DFT results

Formula	Symmetry	Case	Method	Remark	Result	experiment
OsSb2 (osmium diantimonide)	No. 58	-	r2SCAN meta-GGA	-	calculated minimum direct energy gap 0.947 eV	-
SnO2	Pmn21	-	HSE06 hybrid DFT	-	calculated minimum direct energy gap 2.673 eV	SnO2 (P42/mnm): band gap = 3.5 eV (n-type electrode)
PbHfO3 (lead hafnate)	No. 160	-1.5% biaxial strain in the (0001) plane	N12-SX	-	calculated minimum direct energy gap 4.324 eV	unstrained PbHfO3 (perovskite, Pbam): band gap = 3.4 eV (optical measurement)
Mg5ZnO6	No. 115	at 6 GPa	PBEsol+D3(BJ)	-	calculated minimum direct energy gap 2.574 eV	-
Rb2PdOSe	No. 44	+5.4% shear strain between [010] and [001]	HSE06 hybrid DFT	-	calculated minimum direct energy gap 2.798 eV; elastic strain energy 1.267 meV atom⁻¹; shear stress τ 0.308 GPa	-
Sc2InAlN4	Cmmm	-3% biaxial strain in the (100) plane, other dimensions held	HSE06 hybrid DFT	-	calculated minimum direct energy gap 1.880 eV	-
MgInAlO4	R3m	+1% uniaxial strain along [0001]	r²SCAN50	-	calculated minimum direct energy gap 7.865 eV	-
BeHg3S4	No. 121	-	r²SCANh	-	calculated minimum direct energy gap 1.369 eV	-
HfSnO4	P2/c	-	HSE06 hybrid DFT	-	calculated minimum direct energy gap 5.225 eV	-
HfPt2SSe5	No. 156	on the lattice of TiPt2SSe5	r²SCAN+rVV10	-	calculated minimum direct energy gap 0.994 eV	-
Ga2AlAs3	No. 119	-1% biaxial strain in the (001) plane	DFT-LDA	-	calculated minimum direct energy gap 0.870 eV	-
Li6OSI2	No. 225	-	RS-DDH	-	calculated minimum direct energy gap 5.097 eV	-
CsRbGeBr4	No. 107	+2% biaxial strain in the (110) plane, other dimensions held	evGW0@r²SCAN	-	calculated minimum direct energy gap 2.585 eV	-
sulvanite-type copper tantalum telluride	-	-	r2SCAN meta-GGA	-	calculated minimum direct energy gap 1.775 eV	-
ZnSnSb2 (zinc tin antimonide)	No. 122	-2% uniaxial strain along [110]	HISS	-	calculated minimum direct energy gap 0.817 eV	unstrained ZnSnSb2 (I-42d): band gap = 0.4 eV
Zr3GeO8	No. 215	on the lattice of Zr3SnO8	GW (G₀W₀@LDA)	-	calculated minimum direct energy gap 5.553 eV	-
KNaCu2Te2	No. 164	-	r²SCANh	-	calculated minimum direct energy gap 1.719 eV	-
BeGaAlTe4	No. 82	-0.8% biaxial strain in the (001) plane	HISS+SOC	-	calculated minimum direct energy gap 2.351 eV; elastic strain energy 0.848 meV atom⁻¹; average in-plane normal stress (+ tensile, − compressive) -0.602 GPa	-
KHI2	I4/mcm	-	HSE06 hybrid DFT	-	calculated minimum direct energy gap 4.768 eV	-
MgS	P4/nmm	-	MS1	-	calculated minimum direct energy gap 3.416 eV	-
Cs2YSbTe4	No. 10	-	evGW0@r²SCAN	-	calculated minimum direct energy gap 2.098 eV	-
In2GaAlN4	No. 160	-	AK13	-	calculated minimum direct energy gap 1.186 eV	-
MgZn2In2O6	No. 160	-	HSE06 hybrid DFT	-	calculated minimum direct energy gap 2.250 eV	-
Si	C2/m	+3% biaxial strain in the (001) plane	B3LYP	-	calculated minimum direct energy gap 1.356 eV	unstrained Si (diamond, Fd-3m): smallest direct gap = 3.4 eV (approximate)
NaO	P-62m	-	HSE12	-	calculated minimum direct energy gap 4.998 eV	-
FrCs3I4	No. 65	-	HSEsol	-	calculated minimum direct energy gap 4.769 eV; VRH shear modulus G 4.48 GPa; VRH-averaged elastic modulus E 11.71 GPa; Voigt-Reuss-Hill Poisson ratio ν_VRH 0.307; polycrystalline P-wave velocity 1.975 km/s; speed of sound (shear waves, polycrystal) 1.043 km/s	-
MgCd2Se2Te	No. 36	on the lattice of MgZn2Se2Te	HSE06 hybrid DFT	-	calculated minimum direct energy gap 1.818 eV	-
MgHfF6	No. 148	-	HSE06 hybrid DFT	-	calculated minimum direct energy gap 9.707 eV; VRH shear modulus G 38.62 GPa; VRH-averaged elastic modulus E 98.35 GPa; C11 120.6 GPa; C12 35.70 GPa; C13 58.46 GPa	-
Ga2PSb	No. 26	-	HSE06 hybrid DFT	-	calculated minimum direct energy gap 0.853 eV	-
KCa2InI6	No. 146	-	DD-r²SCANH	-	calculated minimum direct energy gap 4.938 eV	-
HfZrS2Te2	Cm	-	HSE06+D3(BJ)	doubtful: the gap is so narrow that the bands may be crossed or inverted	calculated minimum direct energy gap 0.553 eV	-
BeCd2ZnTe4	No. 82	-	r²SCAN+D3(BJ)	-	calculated minimum direct energy gap 1.879 eV	-